## Sr2YNbO6 (P21/c)
r2SCAN meta-GGA results
formation energy from the elements: -3.39 eV per atom

## stibnite Sb2S3 (Pnma)
revPBE+D3 results
polycrystalline shear modulus G: 24.4 GPa
polycrystalline Young's modulus E: 60.9 GPa
isotropic transverse contraction ratio: 0.247
elastic modulus C11: 58.4 GPa
elastic modulus C12: 21.8 GPa
elastic modulus C13: 17.3 GPa

## Ba2CuTeO6 (C2/m)
DFT (PBE) results
remark: it relaxed far from the starting structure
formation energy from the elements: -1.75 eV per atom

## NaYbP2S6 (P-1)
r2SCAN+rVV10 results
formation energy from the elements: -0.99 eV per atom

## cubic Sc2O3 (Ia-3)
r2SCAN+D3 results
ε∞: 4.26
observed: electronic permittivity 4 (from n squared)

## tetrahedrite Cu12Sb4S13
BLYP results
elastic modulus C33: 66.5 GPa
elastic modulus C44: 13.9 GPa
elastic modulus C66: 13.9 GPa

## Cu (Fm-3m)
rev-vdW-DF2 results
longitudinal sound speed: 4.92 km/s
shear sound velocity: 2.41 km/s
ΘD: 348 K
observed: longitudinal speed of sound 4700 m/s (typical value), transverse speed of sound 2325 m/s (293 K), Debye temperature 343 K (low-temperature value)

## Ba2NiWO6 (Fm-3m)
HSE06+D3 results
unit-cell parameter a: 7.990 Å
observed: a = 8.066 Å (experimental value quoted from Iwakura et al.)